Simulation summary

InGaAl2O6 (space group Cm), uniaxial strain ε = -3% along [100] by SevenNet-0 (machine-learned potential) => volume per atom 11 A^3/atom
Rb2PtCl4 (rubidium tetrachloroplatinate) (space group P4/mmm), uniaxial strain ε = +3% along [110] by MACE-MPA-0+D3(BJ) (machine-learned potential) => volume per atom 32 A^3/atom
NaFeSn2O6 (space group C2/c), ferromagnetically ordered by DFT (PBEsol) => volume per atom 14 A^3/atom
PbSnSeTe (space group R3m) by DFT (PBE) => volume per atom 32 A^3/atom
InAl2P3 (space group P3m1), -1.2% biaxial strain in the (0001) plane by GFN1-xTB (tight binding) => volume per atom 23 A^3/atom
Sn4S5Se3 (space group Cm), Cm chemical order, 50% hetero-pairs by DFT-LDA => volume per atom 23 A^3/atom
Ca3Ag8 (space group Im-3m) by MACE-MPA-0 (machine-learned potential) => volume per atom 23 A^3/atom
TiSiC2 (space group P63mc) by DFT (PBEsol) => volume per atom 12 A^3/atom
ZrTi4Nb3N8 (space group R3m), uniaxial strain ε = +2% along [0001] by r2SCAN meta-GGA => volume per atom 10 A^3/atom
KH2PO3Te (space group Cm), uniaxial strain ε = -1.2% along [010] by DFT (PBEsol) => volume per atom 16 A^3/atom
In10GaGe (space group C2) by AM05 => volume per atom 25 A^3/atom
LiBeP (space group P4/nmm) by DFT (PBE) => volume per atom 13 A^3/atom; vs lab value: volume = 13.15 Å³/atom (diffraction)
WMoS2Se2 (space group P-6m2), -3% (0001) biaxial strain by PBE+D3(BJ) => volume per atom 18 A^3/atom
EuB6 (europium hexaboride) (space group Pm-3m) by PET-OMat-S (machine-learned potential) => volume per atom 10 A^3/atom; vs lab value: volume = 10.51 Å³/atom (diffraction)
Ti2TaWCo8 (space group R3m), +1% (0001) biaxial strain by EAM (force field) => volume per atom 13 A^3/atom
WMoCSi (space group Pmm2), -0.5% (100) biaxial strain by DFT-LDA => volume per atom 12 A^3/atom
TaVSe5 (space group I4mm) by PET-OMAD-S (machine-learned potential) => volume per atom 36 A^3/atom
AuGaCl4 (space group Cmmm) by DFT-LDA => volume per atom 22 A^3/atom
In2NAs (space group P-4m2) by SevenNet-0 (machine-learned potential) => volume per atom 22 A^3/atom
Li6HgCl8 (space group Fm-3m) by MACE-MPA-0 (machine-learned potential) => volume per atom 19 A^3/atom
KYS2 (space group R-3m), uniaxial strain ε = +1% along [11-20] by WC => volume per atom 25 A^3/atom; vs lab value: unstrained KYS2 (R-3m): volume = 25.54 Å³/atom (293 K, diffraction)
Cr2CN (space group P-6m2) by SevenNet-l3i5 (machine-learned potential) => volume per atom 8 A^3/atom
rock-salt strontium telluride (space group Fm-3m), +1.6% (001) biaxial strain by DFT (PBE) => volume per atom 39 A^3/atom
Nb3VC3Si (space group P3m1), uniaxial strain ε = -3% along [1-100] by PET-OMAD-S (machine-learned potential) => volume per atom 12 A^3/atom
GeSiO4 (space group Cmmm), -2% uniaxial strain along [100] by MACE-MPA-0+D3(BJ) (machine-learned potential) => volume per atom 9 A^3/atom
MgCdTe2 (space group R3m) by DFT (PBEsol) => volume per atom 34 A^3/atom
γ-CuI (space group F-43m), started as Pc by PBE+D3(BJ) => volume per atom 27 A^3/atom; vs lab value: volume = 27.74 Å³/atom (diffraction)
Ca3Ag3SbPAs (space group P-6), +0.5% (0001) biaxial strain by DFT (PBEsol) => volume per atom 21 A^3/atom
Sr2H3I (space group P-3m1), +1% uniaxial strain along [1-100] by DFT (PBE) => volume per atom 20 A^3/atom
MnTa2W2Cr (space group C2/m) by DFT (PBEsol) => volume per atom 15 A^3/atom
NiSe (nickel selenide) (space group Fm-3m), +1% (001) biaxial strain by DFT (PBE) => volume per atom 16 A^3/atom; vs lab value: unstrained NiSe (P63/mmc): volume = 15.55 Å³/atom (diffraction)
Ga3AlSb4 (space group Pc) by DFT-LDA => volume per atom 28 A^3/atom